DFT results

PbCdS2O6 [Pm], +1.5% biaxial strain in the (001) plane, other dimensions held; PET-OMAD-S (machine-learned potential); E_strained − E_unstrained: 2.000 meV per atom; half-trace of the in-plane stress tensor (compression negative): 1.469 GPa
TaSiC2 [P3m1]; PET-OMAD-S (machine-learned potential); formation energy per atom: 0.0 eV/atom
Al₂ScYO₆ [P3̄m1], cell parameters taken from YLuAl₂O₆; mBJ (remark: doubtful); average electron effective mass: 4.89 mₑ
ordered YGa₀.₅Al₀.₅N₂ [P2/m], cell parameters taken from Y₂ScAlN₄; DFT-r2SCAN (remark: without LO-TO splitting); maximum zone-center phonon frequency (no LO-TO splitting): 591 cm-1
BaCaTiZrO6 [F-43m], on the lattice of SrCaTiZrO6; DFT-r2SCAN (remark: doubtful); hole effective mass mh* harmonically averaged over directions: 1.223 mₑ
B2 AgLi, uniaxially strained by -2% along [110]; r²SCAN+D4; DOS within ~0.2 eV of EF: 0.280 states/eV per atom; E_strained − E_unstrained: 0.592 meV per atom; uniaxial stress (tension positive): -0.622 GPa
VTiO₄ [Cmmm], uniaxially strained by +4.5% along [001]; optB88-vdW; net magnetic moment μ: 0.2 μB per atom
RuNi [P4/mmm]; DFT-r2SCAN; K0: 276 GPa
cubic SnMg₂; DFT-PBE; cell volume per atom: 26 Å^3/atom [lab value: volume = 25.73 Å³/atom (diffraction)]
NiVSi [F4̄3m]; DFT-PBEsol; K0: 184 GPa
AlSc₅N₆ [Cm]; DFT-PBEsol; minimum optical phonon frequency ω_min at the Γ point (imaginary modes negative): 137.1 cm-1
IrRu₂Nb [Fm3̄m]; SevenNet-0 (machine-learned potential); formation energy per atom: -0.3 eV/atom